Simulation summary

HSE gives B4P3Sb (Amm2) (+1.5% uniaxial strain along [001]) a calculated smallest direct gap of 1.293 eV. LAK predicts that Zn4PbSeTe4 (R3m) (fixed CdZn4SeTe4 cell) has a calculated smallest direct gap of 1.233 eV. HSE06+D3(BJ) predicts that BiSbOS2 (P4/nmm) ((001) biaxial strain, ε_∥ = +3%, ε_⊥ = 0) has a calculated smallest direct gap of 0.701 eV. evGW@r²SCAN predicts that Zn5MgSe6 (P3m1) (fixed MgZn5S6 cell) has a calculated smallest direct gap of 3.835 eV. HSE predicts that Ga3P2Sb (P-4m2) (fixed Al3P2Sb cell) has a calculated smallest direct gap of 1.126 eV. When Ga3P2Sb (alloy, F-43m) is measured, the band gap is 1.65 eV (film). HSE predicts that ordered Sc0.25Al0.75N (Amm2) ((010) biaxial strain, ε = +1%) has a calculated smallest direct gap of 4.386 eV. HSE predicts that InNaS2 (P-3m1) has a calculated smallest direct gap of 3.099 eV. rev-vdW-DF2 predicts that GeS (P3m1) (+1% biaxial strain in the (0001) plane) has a calculated smallest direct gap of 1.332 eV. When unstrained GeS (Pnma) is measured, the smallest direct gap is 1.59 eV (single crystal, 295 K, photoreflectance). r²SCAN0+SOC gives ZnMgCd4Se5Te (Cm) ((001) biaxial strain, ε = -1%) a calculated smallest direct gap of 2.450 eV, an energy relative to the unstrained cell of 1.232 meV/atom and a mean in-plane stress, positive in tension of -0.709 GPa. sX-LDA gives Ga2Si2O7 (C2/m) a calculated smallest direct gap of 5.552 eV. LC-ωPBE gives chalcopyrite copper aluminium diselenide (I-42d) (+0.75% axial strain in the [110] direction) a calculated smallest direct gap of 7.161 eV, an energy relative to the unstrained cell of 0.335 meV/atom and a uniaxial stress, positive in tension of 0.669 GPa. When unstrained CuAlSe2 (chalcopyrite, I-42d) is measured, the band gap is 2.7 eV (direct). TPSSh predicts that ordered Y2In0.5Ga0.5N3 (P2/m) has a calculated smallest direct gap of 1.821 eV.